Calculated properties

compound, space group, case, functional, remark, result, measured
VTaGe, P4/nmm, "(100) facet, 3.6 Å film", r2SCAN, -, surface energy γ 2.45 J/m^2, -
InScYN3, Pmmn, "(010) facet, 4.7 Å film", SCAN+rVV10, -, E_vac − E_CBM 2.25 eV, -
TiHf2Pb3O9, P3m1, "Nb on the Hf site (site 1 of 2), 1 in 4", TM, "doubtful: the moment doesn't fit the electron count, so bands are partly filled on this k-mesh", total spin moment ms of the cell 0.500 μ_B; maximum local spin moment 0.237 μ_B, -
Co4AuNa3O8, Imm2, -, PBEsol, -, highest phonon frequency at q = 0 for the cell used in the calculation 643.7 cm^-1, -
In5N2As2Sb, R3m, "(11-20) facet, 6.0 Å film", PBEsol, -, surface energy γ 0.41 J/m^2, -
SnGeC2, Amm2, -, PBEsol, doubtful: it relaxed to a cell whose proportions differ from the given one's by over 8%, volume per atom 19.3 A^3/atom, -
TaPtSSe3, P3m1, "As substituting for Se (site 3 of 3), 1 in 12", r2SCAN+D3(BJ), -, substitution energy 0.85 eV, -
ZnAlAsSe, R3m, "(11-20) surface, 8.0 Å film", HSE06, -, average nearest-neighbor distance ⟨dNN⟩ 2.410 Å; distance between the top and bottom atomic planes of the slab 6.554 Å; separation of the closest pair of atoms 2.374 Å, -
TaZr2C2N, P3m1, "(11-20) facet, 9.7 Å film", r2SCAN+SOC, -, surface energy γ 3.06 J/m^2, -
ZnLi2GeS4, C2, -, LDA, -, volume per atom 19.2 A^3/atom, "ZnLi2GeS4 (Pc): volume 19.84 Å³/atom (296 K, diffraction)"
Sr4HfO6, R-3c, "neutral Sr vacancy (6-fold site), 44-atom cell, from the pure elements", HSE06, doubtful: it includes the strain energy of another functional's geometry, ΔEf 7.73 eV, -
Sn6CuCo, R-3, "(10-10) facet, 3.5 Å film", r2SCAN, -, work function Φ 4.46 eV, -